DFT results

When molybdenum hafnium sulfide (MoHfS$_4$) (No. 65) is calculated with PET-OMat-S (machine-learned potential), the lowest Γ-point phonon frequency excluding acoustic modes (imaginary reported as negative) is 50.00 1/cm.
When Pb$_3$GeSn$_2$ (No. 156) (at p = 6 GPa) is calculated with PBE, the density of states N(E) averaged over approximately E$_F$ ± 0.2 eV is 0.162 states/eV per atom.
When Ag3In (Pm-3m) is measured, the volume is 17.79 Å³/atom (diffraction). We ran MACE-MPA-0 (machine-learned potential) on L12 Ag$_3$In and found that its volume per atom is 19.0 Å³/atom.
Measurements on InSbO4 (tetragonal, P42/mnm) find a density of 6.89 g/cm³ (calculated from lattice parameters). When InSbO$_4$ (No. 152) is calculated with PBEsol, the ρ$_{calc}$ is 5.015 g/cc, the average nearest-neighbor distance ⟨d$_{NN}$⟩ is 1.923 Å, the lattice parameter a is 5.228 Å, the lattice parameter c is 12.61 Å and the ⟨d$_{NN}$⟩ (Sb site, 4-fold coordination) is 1.898 Å.
When TaSi (Fm-3m) is calculated with MACE-MPA-0 (machine-learned potential), the G$_H$ is 102.9 GPa, the Hill Young's modulus E$_H$ is 237.4 GPa, the elastic stiffness c11 is 440.1 GPa, the elastic stiffness c12 is -48.88 GPa, the elastic stiffness c44 is 52.49 GPa and the Poisson's ratio (Hill) is 0.153.
When Cd2ZnSeTe2 (P3m1) (+1.5% biaxial strain in the (0001) plane) is calculated with r2SCAN, the lowest Γ-point phonon frequency excluding acoustic modes (imaginary reported as negative) is 32.33 1/cm.
We ran PBEsol on SbSe$_3$ (No. 123) (+1.8% shear deformation between [001] and [100]) (remark: without LO-TO splitting) and found that its highest-frequency Γ mode without LO–TO splitting is 119 1/cm.
We ran WC on a two-dimensional structure of zirconium sulfide (ZrS$_2$) (uniaxial Δa/a$_0$ = -1.5%, with a the shortest lattice vector) and found that its lowest Γ-point phonon frequency excluding acoustic modes (imaginary reported as negative) is 153.3 1/cm.
When NaLiSb2Se4 (Cm) is calculated with PBEsol+D3 (remark: doubtful: it includes the strain energy of another functional's geometry), the formation enthalpy is -0.66 eV per atom.
When cubic Si$_3$N$_4$ (at p = 8 GPa) is calculated with revPBE (remark: doubtful), the directionally averaged hole effective mass (harmonic mean) is 0.748 m₀.
When ordered PbGe$_{0.5}$Sn$_{0.5}$ (No. 156) (at p = 4 GPa) is calculated with PBEsol (remark: doubtful), the D(E$_F$) is 0.210 states/eV per atom and the avg. Fermi velocity v$_F$ is 5.133 10⁵ m/s.
We ran PBEsol on scandium gallium oxide (ScGa$_3$O$_6$) (No. 8) (+2% (001) biaxial strain) and found that its electron effective mass is 0.29 m₀.
When zirconium aluminum carbide (Zr$_2$Al$_3$C$_4$) (No. 194) is calculated with PBE, the volume per atom is 12.1 Å³/atom.
We ran PBE+D3(BJ) on ordered Al$_{0.5}$In$_{0.5}$CuO$_2$ (No. 164) (-2.4% biaxial strain parallel to (0001), zero out-of-plane strain) and found that its lowest Γ-point phonon frequency excluding acoustic modes (imaginary reported as negative) is 19.79 1/cm.
Experiment gives Ag (Fm-3m) a bulk modulus of 100.7 GPa (300 K). When Ag is calculated with PBEsol, the bulk modulus B is 120 GPa.
We ran PBEsol on cobalt nickel silicide (Co$_4$NiSi$_{10}$) (No. 166) (+3% biaxial strain parallel to (0001), zero out-of-plane strain) and found that its computed bandgap is 0.00 eV.
When Si3Ge5 (Pmm2) (-1.5% biaxial strain in the (100) plane) is calculated with r2SCAN, the longest Ge bond length in the first coordination shell is 2.431 Å and the strain along the (100) plane normal is 0.690 %.
We ran PET-OMat-S (machine-learned potential) on cerium lanthanum cobalt silicide (CeLaCo$_2$Si$_2$) (No. 99) (+0.5% (001) biaxial strain) and found that its volume per atom is 19.5 Å³/atom.
We ran PBE on Ti$_3$Ni$_3$Ge$_2$Si (No. 174) and found that its density of states N(E) averaged over approximately E$_F$ ± 0.2 eV is 0.640 states/eV per atom.
We ran PBE on ordered AlP$_{0.5}$As$_{0.25}$Sb$_{0.25}$ (No. 25) (+1% axial strain in the [100] direction) (remark: without LO-TO splitting) and found that its highest-frequency Γ mode without LO–TO splitting is 387 1/cm.
Experiment gives unstrained TlMnF3 (Pm-3m) an ordered moment of 4.9 μB (for Mn, neutron powder diffraction). When thallium manganese fluoride (TlMnF$_3$) (No. 221) (+2.25% strain along [001], no Poisson relaxation) is calculated with r2SCAN, the maximum spin magnetic moment on a single atom is 4.584 μ_B, the strain energy is 2.160 meV atom⁻¹ and the uniaxial tensile stress (negative in compression) is 2.482 GPa.
We ran rSCAN on lanthanum yttrium scandium oxide (LaY$_2$ScO$_6$) (No. 8) and found that its computed min. direct gap is 3.883 eV.
We ran LDA on yttrium telluride (Y$_4$Te$_3$) (No. 166) and found that its formation enthalpy is -1.17 eV per atom.
We ran PBEsol on lead zirconium tin oxide (Pb$_2$ZrSnO$_6$) (No. 25) (+1.5% axial strain in the [100] direction) (remark: doubtful) and found that its directionally averaged hole effective mass (harmonic mean) is 1.681 m₀.
We ran AM05 on ordered Sc$_{0.25}$Ga$_{0.25}$Al$_{0.5}$N (No. 156) (P3m1-ordered, unlike-pair fraction 40%) and found that its volume per atom is 11.6 Å³/atom.
We ran bond-order (force field) on Cd$_3$Se$_2$Te (No. 156) (+2% (0001) biaxial strain) (remark: without LO-TO splitting) and found that its highest-frequency Γ mode without LO–TO splitting is 213 1/cm.
We ran rSCAN on PdNiAs (P-62m) (+3.6% uniaxial strain along [11-20]) and found that its density of states N(E) averaged over approximately E$_F$ ± 0.2 eV is 0.630 states/eV per atom.
We ran optB86b-vdW on cadmium indium aluminum oxide (CdInAlO$_4$) (No. 74) (+4.5% biaxial strain parallel to (001), zero out-of-plane strain) and found that its directionally averaged hole effective mass (harmonic mean) is 1.747 m₀.
When unstrained ZnS (4-layer polytype, P63mc) is measured, the volume is 19.81 Å³/atom (diffraction). When zinc sulfide (ZnS) (No. 186) (-0.8% (0001) biaxial strain) is calculated with Stillinger-Weber (force field), the volume per atom is 19.6 Å³/atom.
We ran r2SCAN on zirconium vanadium phosphide (ZrVP) (No. 62) (-1.5% (100) biaxial strain) and found that its density of states N(E) averaged over approximately E$_F$ ± 0.4 eV is 0.449 states/eV per atom, its strain energy is 7.713 meV atom⁻¹ and its average of the two in-plane principal stresses (tension taken as positive) is -5.331 GPa.
When rutile TiO2 (P42/mnm) (on the lattice of MoO2) is calculated with PBE, the average nearest-neighbor distance ⟨d$_{NN}$⟩ is 2.025 Å and the ⟨d$_{NN}$⟩ (Ti site, 6-fold coordination) is 2.038 Å.
We ran LDA on ordered Sn$_{0.25}$Si$_{0.25}$Ge$_{0.5}$ (No. 115) (-1% axial strain in the [100] direction) and found that its lowest Γ-point phonon frequency excluding acoustic modes (imaginary reported as negative) is 45.08 1/cm.